At the DFT (r2SCAN) level, TaFePd6 [P4/mmm] shows a shear modulus G of 77 GPa and a tensile modulus of 205 GPa.
According to DFT (r2SCAN), Bi<sub>15</sub>Sc<sub>16</sub>TaS<sub>48</sub> [R3] has a cell volume per atom of 23.7 Å^3/atom.
According to DFT (r2SCAN), Ni<sub>5</sub>Si [Cmmm] has a total magnetic moment per atom of 0.31 μB/atom.
At the r2SCAN+rVV10 level, Sc<sub>3</sub>SiTe<sub>2</sub> [C2/m] shows a cell volume per atom of 23.6 Å^3/atom.
According to hybrid DFT (HSE06), orthorhombic SrZrO<sub>3</sub> [Pnma] has a calculated smallest valence-to-conduction band separation at the same k-point of 5.36 eV, a calculated SOC-corrected band gap of 5.32 eV, a density of 5.46 g/cm3 and an energy above the convex hull of competing phases of -35 meV/atom. As measured, it has a density of 5.45 g/cm³.
At the DFT (r2SCAN) level, La2Rh3Si5 [Ibam] shows a formation energy from the elements of -1.00 eV/atom.
At the DFT (r2SCAN) level, antiperovskite La<sub>3</sub>InC shows a total magnetic moment per atom of 0.00 μB/atom.
At the DFT (r2SCAN) level, MgHf<sub>2</sub>N<sub>3</sub>(010) surface [Pnma] (remark: on (010), O next to Hf, H to N) shows a final-state energy for H<sub>2</sub>O dissociation onto adjacent sites (r2SCAN) of -1.23 eV.
At the DD-RSH-CAM with spin-orbit coupling level, ZrSi<sub>2</sub>O<sub>6</sub> [C2/c] shows a calculated electronic band gap of 9.17 eV.
According to DFT (r2SCAN), CaHfRh4Si4 [P4/mmm] has a B<sub>0</sub> of 166 GPa.
According to hybrid DFT (HSE06), Li<sub>2</sub>HgHfF<sub>8</sub> [I-4] has a calculated smallest valence-to-conduction band separation at the same k-point of 6.30 eV.
At the r2SCAN+rVV10 level, Mg<sub>3</sub>Nb<sub>6</sub>O<sub>11</sub>(0001) surface [P-3m1] shows an EA (semi-local DFT) of 2.93 eV and a semi-local DFT ionization potential (IP) of 3.41 eV.
At the HSE06 with spin-orbit coupling level, AgIn<sub>2</sub>AsSe<sub>2</sub> [I-4m2] shows a calculated electronic band gap of 0.45 eV.
At the DFT (r2SCAN) level, USi<sub>2</sub> [I4<sub>1</sub>/amd] shows an average vacancy-set energy of 0.94 eV.
According to DFT (r2SCAN), Pr<sub>2</sub>ErSi<sub>2</sub>(102) surface [P4/mbm] has a surface energy γ of 1.36 J/m^2.
According to DFT (r2SCAN), La<sub>12</sub>Ga<sub>20</sub>O<sub>47</sub>Te(-111) surface [P1] has a surface energy γ of 1.10 J/m^2.
According to r2SCANh, LiAg<sub>7</sub>Hf<sub>4</sub>(PO<sub>4</sub>)<sub>8</sub> [P1] has a calculated electronic band gap of 3.77 eV.
At the r2SCAN+rVV10 level, Ag<sub>2</sub>CdGeS<sub>4</sub> [Pna2<sub>1</sub>] shows a cell volume per atom of 22.7 Å^3/atom.
At the hybrid DFT (HSE06) level, BeSiAsP [Cc] (carriers: electrons) shows a HSE06 electron effective mass along the lightest direction of 0.31 mₑ, a maximum eigenvalue of the electron effective mass tensor at the HSE06 level of 0.41 mₑ, an assured HSE06 electron DOS effective mass of 0.43 mₑ, an electron complexity factor (HSE06) of 4.4, an assured electron complexity factor (HSE06) of 1.6 and a minimum same-k energy spacing from the lowest conduction band to the next near the conduction band minimum in HSE06 of 0.00 eV.
According to r2SCAN+D4, Ti3Se2S4 [P3m1] has a B<sub>0</sub> of 37 GPa.
According to DFT (r2SCAN), YCrB4 [Pbam] has a cell volume per atom of 9.8 Å^3/atom. As measured, YCrB4 (Pbam) has a volume of 9.87 Å³/atom (diffraction).
At the r2SCAN+U level, CuNi<sub>9</sub>O<sub>10</sub> [P-1] shows a B<sub>0</sub> of 209 GPa.
According to DFT (r2SCAN), Ti<sub>4</sub>Rh<sub>4</sub>InSb<sub>3</sub> [P-43m] has a formation energy from the elements of -0.78 eV/atom.
According to DFT (r2SCAN), Zn2GeSiAs4 [I-4] has a B<sub>0</sub> of 73 GPa.
At the DFT (r2SCAN) level, Ba<sub>4</sub>Ag<sub>3</sub>In(210) surface [Pm] shows a surface energy γ of 0.45 J/m^2.
According to hybrid DFT (HSE06), monoclinic Sr<sub>2</sub>FeWO<sub>6</sub> has a total magnetic moment per atom of 0.00 μB/atom.
At the hybrid DFT (HSE06) level, Ag<sub>24</sub>Mg<sub>7</sub>ScF<sub>48</sub> [P-1] shows a calculated electronic band gap of 0.00 eV.
At the DFT (r2SCAN) level, Ge<sub>5</sub>Te<sub>6</sub>(01-18) surface [R-3m] (remark: on (01−18), nearest to Ge) shows an activation barrier E<sub>a</sub> for dissociative adsorption of H<sub>2</sub>(g) calculated with the r2SCAN functional of 0.921 eV.
At the DFT (r2SCAN) level, Cu<sub>6</sub>InO<sub>8</sub>(111) surface [Fm-3m] (remark: on the second side of (111), next to Cu) shows an activation barrier E<sub>a</sub> for dissociative adsorption of O<sub>2</sub>(g) calculated with the r2SCAN functional of 1.13 eV, a r2SCAN O<sub>2</sub>* dissociation barrier of 1.77 eV, an E<sub>TS</sub>(O<sub>2</sub> dissociation, r²SCAN) of 1.13 eV and a final-state energy for O<sub>2</sub> dissociation onto adjacent sites (r2SCAN) of 0.88 eV.
At the r2SCAN+rVV10 level, the (121) surface of Ba4InI3 [P2/c] (remark: perhaps lowered by a distortion) shows a surface energy γ of 0.33 J/m^2.
According to DFT (r2SCAN), Ni<sub>4</sub>Ga<sub>3</sub>Si(10-11) surface [R3] has a H<sub>2</sub> adsorption energy ΔE<sub>ads</sub> in the molecular state from r2SCAN of -0.42 eV.
At the r2SCAN, against HSE06's band edges level, Fe replacing Al (Fe<sub>Al</sub>) in Cu<sub>2</sub>Al<sub>2</sub>Se<sub>3</sub>S [C2] shows an acceptor energy level E<sub>A</sub> measured from the top of the valence band of 1.29 eV, a min(E<sub>T</sub> − E<sub>V</sub>, E<sub>C</sub> − E<sub>T</sub>) for the deepest defect level of 1.17 eV, a defect-related photoluminescence (PL) peak energy of 1.19 eV and a defect capture barrier E<sub>b</sub> (classical) of 3.33 eV.